Calculated properties

Measurements on CuPt7 (Fm-3m) find a = 7.789 Å (kitagohaite, Ca7Ge type, powder XRD).
Task: estimate the PBE result for CuPt₇ (Fm3̄m, #225).
Answer: lattice constant a 7.863 Å

Task: estimate the PBEsol result for Ta_{Mo} in As₂Mo (C2/m, #12) (dopant: Ta, 16.7%).
Answer: lattice constant a 9.094 Å, lattice constant b 3.303 Å, lattice constant c 7.684 Å, mean distance from the doped site to its 11 nearest neighbours 2.806 Å and change in volume per atom 1.182 %

When Al11Mn4 (P-1) is measured, a = 5.088, b = 8.844, c = 5.056 Å (single crystal, 295 K, single-crystal XRD, on the paper's own axes).
Q: What does PBE give for low-temperature Al₁₁Mn₄?
A: The lattice constant a is 5.027 Å, the lattice constant b is 5.045 Å and the lattice constant c is 8.765 Å.

Q: What does PBEsol give for Li substituting for Cu in GeCu2O4 (Fddd) (1 in 8)?
A: The lattice constant a is 7.847 Å, the lattice constant b is 7.845 Å, the lattice constant c is 9.634 Å, the mean distance from the doped site to its 4 nearest neighbours is 1.974 Å and the change in volume per atom is -2.596 %.